Within r2SCAN, Ruddlesden-Popper Ca₃Ti₂O₇ (under biaxial strain of +0.75% in the (001) plane) is found to have a V/N of 12.1 Å^3/atom.

Measurements on unstrained S (R-3) find a volume of 24.10 Å³/atom (diffraction). Within r²SCAN+D3(BJ), rhombohedral S (under biaxial strain of -2.25% in the (11-20) plane) is found to have a V/N of 22.3 Å^3/atom.

Al1 In1 S3 (P6₃/mmc, no. 194) (under biaxial strain of -1% in the (10-10) plane) was studied in PBEsol, where its V/N equals 20.2 Å^3/atom.

Pt4 Si4 Ti1 Zr2 (Immm, no. 71) ([010] axis strained uniaxially by -1.2%) was studied in PBEsol, where its V/N equals 15.7 Å^3/atom.

Al1 Cu3 Ti1 (Cmcm, no. 63) was studied in SG4, where its V/N equals 12.9 Å^3/atom.

Experimentally, I1 Np1 O1 (P4/nmm) has a volume of 25.14 Å³/atom (diffraction). I1 Np1 O1 (P4/nmm, no. 129) was studied in LDA+U, where its V/N equals 23.8 Å^3/atom.

Within PBEsol, LiAgB2S4 (I-4) is found to have a V/N of 15.1 Å^3/atom.

Within r2SCAN, double perovskite Ba₂CdWO₆ is found to have a V/N of 14.7 Å^3/atom.

Ag2 S3 Sn1 Te1 Zn1 (Cm, no. 8) (Cm configuration, 67% heteroatomic pairs) was studied in PBEsol, where its V/N equals 24.2 Å^3/atom.

Ag4 Ba1 Mg2 (I4/mmm, no. 139) was studied in PBEsol+D3, where its V/N equals 21.2 Å^3/atom.

As measured, IrSn4 (I41/acd) has a volume of 22.66 Å³/atom (diffraction). Within PBEsol, alpha-IrSn₄ is found to have a V/N of 22.9 Å^3/atom.

Within optPBE-vdW, SnGe3O6 (R3) is found to have a V/N of 15.1 Å^3/atom.

Within PBEsol, C1 Ge6 Si1 (P3m1, no. 156) (under biaxial strain of -3.6% in the (0001) plane) is found to have a V/N of 18.5 Å^3/atom.

Within PBEsol, K3GaP2 (C2/c) is found to have a V/N of 35.7 Å^3/atom.

Experiment gives C3H3N3S3 (P-1) a volume of 13.54 Å³/atom (173 K, diffraction). C₃H₃N₃S₃ (P-1, no. 2) was studied in r²SCAN+D3(BJ), where its V/N equals 13.4 Å^3/atom.

Within HSE06, ordered PbS₀.₇₅Te₀.₂₅ (C2/m, no. 12) is found to have a V/N of 28.4 Å^3/atom.

La1 O6 Pb2 Ta1 (R-3, no. 148) was studied in SevenNet-l3i5 (machine-learned potential), where its V/N equals 15.9 Å^3/atom.

Within PBEsol, Co1 Cu1 Mn2 Se4 (P-42m, no. 111) (remark: doubtful) is found to have a V/N of 21.1 Å^3/atom.

In the lab, unstrained CaF2 (Fm-3m) shows a volume of 13.58 Å³/atom (diffraction). Within MACE-MPA-0 (machine-learned potential), cubic CaF₂ (under biaxial strain of +3% in the (110) plane) is found to have a V/N of 14.6 Å^3/atom.

Ag2 Sb4 Sr3 Zn2 (P-3m1, no. 164) was studied in r2SCAN, where its V/N equals 28.2 Å^3/atom.

Within SevenNet-l3i5 (machine-learned potential), Co6 Ge1 Ni1 (P-6m2, no. 187) (under biaxial strain of -0.75% in the (0001) plane) is found to have a V/N of 11.1 Å^3/atom.

C14N2H6TeSe (P1) was studied in HSE06+D3(BJ) (remark: doubtful: the cell isn't fully relaxed), where its V/N equals 12.0 Å^3/atom.

Within r2SCAN, Rh7Sn3 (C2/m) (at 9 GPa) is found to have a V/N of 14.9 Å^3/atom.

Within r²SCAN+rVV10, Cl2 Cr1 F4 La1 (I4/mmm, no. 139) (under biaxial strain of -1% in the (001) plane) is found to have a V/N of 22.3 Å^3/atom.

Within r2SCAN, Y3Ru2Pb (P4/mmm) is found to have a V/N of 22.6 Å^3/atom.

As measured, Fe1 La1 O3 (Pnma) has a volume of 12.10 Å³/atom (50 K, diffraction). Fe1 La1 O3 (Imma, no. 74) was studied in r2SCAN, where its V/N equals 12.1 Å^3/atom.

In3 Rh1 (P4₂/mnm, no. 136) (pressurized to 8 GPa) was studied in PET-OMat-S (machine-learned potential), where its V/N equals 21.1 Å^3/atom.

Ge1 Si5 (P2/c, no. 13) (under biaxial strain of +3% in the (001) plane) was studied in Tersoff (force field), where its V/N equals 21.0 Å^3/atom.

Ir1 Ti8 (I4/mmm, no. 139) (pressurized to 8 GPa) was studied in r2SCAN, where its V/N equals 15.6 Å^3/atom.

Within HISS, C1 Sr3 (Cmme, no. 67) is found to have a V/N of 37.8 Å^3/atom.

Pt8 Rh1 (I4/mmm, no. 139) ([001] axis strained uniaxially by +1.5%) was studied in r2SCAN, where its V/N equals 15.2 Å^3/atom.

Within r²SCAN-L, Sn3GeSe4 (P2/c) is found to have a V/N of 27.8 Å^3/atom.